Simulation summary

Within PET-MAD-S 1.6 (machine-learned potential), Ta2NbCN2 [P-6m2] is found to have a lowest ω_opt(Γ) (< 0 if imaginary) of 100.6 1/cm.
Within PET-MAD-S 1.6 (machine-learned potential), Mo2RhPt [P4mm] is found to have an E_f of -0.10 eV atom⁻¹.
Cd2PbS3 [I-4m2] was studied in PET-MAD-S 1.6 (machine-learned potential), where its E_f equals -0.68 eV atom⁻¹.
Within DFT-PBEsol, thallium chloride [Fm-3m] (keeping the CsCl lattice) is found to have a modulus of rigidity (Hill average) of 2.00 GPa, a Young's modulus (Voigt–Reuss–Hill average) of 5.15 GPa, a C11 of 4.25 GPa, a C12 of 3.95 GPa and a C44 of 5.95 GPa. Experiment gives unstrained TlCl (Pm-3m) a shear modulus of 9.3 GPa and a Young's modulus of 25 GPa.
Within PBEsol on HSE06 bands+SOC, magnesium silicide [Fm-3m] is found to have an isotropic average of the electron mobility at T = 300 K of 526.2 cm²/Vs, a longitudinal electron mobility (parallel to stress, 300 K) of 526.2 cm²/Vs, an average μe perpendicular to the stress direction at T = 300 K of 526.2 cm²/Vs, a directionally averaged hole mobility at 300 K of 157.2 cm²/Vs, a 300 K mobility of holes in the loading direction of 157.2 cm²/Vs and a μp (⊥ stress, avg., 300 K) of 157.2 cm²/Vs. In experiments on it, the electron mobility is 405 cm²/(V s) (300 K) and the hole mobility is 70 cm²/(V s) (antifluorite, 298 K).
Within PET-OMat-S (machine-learned potential), KLaO2 [R-3m] is found to have a direction-averaged lattice contribution to the thermal conductivity at 300 K of 4.098 W/m·K, a κL (⊥ c, 300 K) of 5.052 W/m·K, a κL along the c axis at 300 K of 2.192 W/m·K and a directionally averaged lattice thermal conductivity at 300 K without isotope scattering of 4.111 W/m·K.
ZnTe [F-43m] (-1.5% biaxial strain in the (110) plane, other dimensions held) was studied in RPBE, where its hole effective mass mh* harmonically averaged over directions equals 0.216 m₀. Experimentally, unstrained ZnTe (zincblende, F-43m) has a hole mass of 0.6 m_e.
Within DFT-PBEsol, AlB2N3 [I-4m2] ((001) in-plane biaxial strain of -1.6%) is found to have a computed band gap Eg of 2.86 eV.
Within hybrid DFT (HSE06), ScGaN2 [P-4m2] is found to have a computed smallest direct gap of 4.081 eV.
gamma-titanium aluminide [P4/mmm] ((001) in-plane biaxial strain of +1.5%) was studied in PET-MAD-S 1.6 (machine-learned potential), where its lowest ω_opt(Γ) (< 0 if imaginary) equals 287.8 1/cm.
Within DFT-PBEsol, Rb4BrF3 [Pm-3m] is found to have an average electron effective mass of 0.46 m₀.
Within LAK, fluorite-type strontium chloride [Fm-3m] ((001) in-plane biaxial strain of +1%) is found to have a strain energy per atom of 1.163 meV per atom and an average in-plane stress (tensile positive) of 0.847 GPa.
Within optB88-vdW, MgZn3S4 [P-43m] is found to have a mixing enthalpy with respect to F-43m ZnS and F-43m MgS of 7.829 meV per atom.
hexagonal lithium phosphide [P6_3/mmc] ((0001) in-plane biaxial strain of -2%) was studied in GW (G₀W₀@PBE), where its computed smallest direct gap equals 2.936 eV.
A7 antimony (+1% [1-100] uniaxial strain) was studied in DFT-PBEsol, where its computed band gap Eg equals 0.00 eV. In experiments on unstrained Sb (amorphous), the band gap is 0.1 eV.
TaMoN2 [P-6m2] was studied in DFT-PBEsol, where its D(E) averaged from about 0.2 eV below to about 0.2 eV above EF equals 0.370 states/eV per atom, its modulus of rigidity (Hill average) equals 239.8 GPa, its Young's modulus (Voigt–Reuss–Hill average) equals 590.1 GPa, its C11 equals 598.8 GPa, its C12 equals 236.5 GPa and its C13 equals 198.3 GPa.
cubic titanium carbide (-1% [111] uniaxial strain) was studied in DFT (r2SCAN), where its ρλ figure of merit for c-axis transport equals 21.74 10⁻¹⁶ Ω m², its strain energy per atom equals 1.387 meV per atom and its σ (uniaxial, tension positive) equals -4.435 GPa.
Within AM05, fluorite cadmium fluoride ((001) in-plane biaxial strain of -0.8%) is found to have an atomic volume of 13.2 A^3/atom. Measurements on unstrained CdF2 (Fm-3m) find a volume of 13.03 Å³/atom (diffraction).
Within PET-MAD-S 1.6 (machine-learned potential), Ir2RhPt [P4mm] (remark: without LO-TO splitting) is found to have a highest phonon wavenumber at q = 0 (without LO–TO splitting) of 212 1/cm.
L12 Pd3Sn [Pm-3m] was studied in DFT-PBEsol (remark: without LO-TO splitting), where its highest phonon wavenumber at q = 0 (without LO–TO splitting) equals 206 1/cm.
Within RPBE, hexagonal lanthanum bromide is found to have a C33 of 46.62 GPa, a C44 of 17.21 GPa, a Poisson's ratio (Voigt–Reuss–Hill average) of 0.295, a longitudinal sound speed in the polycrystalline material of 2.816 km/s, a transverse elastic wave velocity in the polycrystal of 1.519 km/s and a Debye temperature ΘD from the average sound velocity of 155.7 K.
GaBPSb [P3m1] (-3% [0001] uniaxial strain) was studied in DFT-PBEsol (remark: doubtful), where its average transverse strain equals 0.432 %.
ZrMoN2 [P-6m2] was studied in DFT-PBEsol, where its E_f equals -1.04 eV atom⁻¹.
Ca3BN3 [P4/mmm] (-1.2% biaxial strain in the (001) plane) was studied in DFT-PBEsol, where its bulk modulus K equals 94 GPa.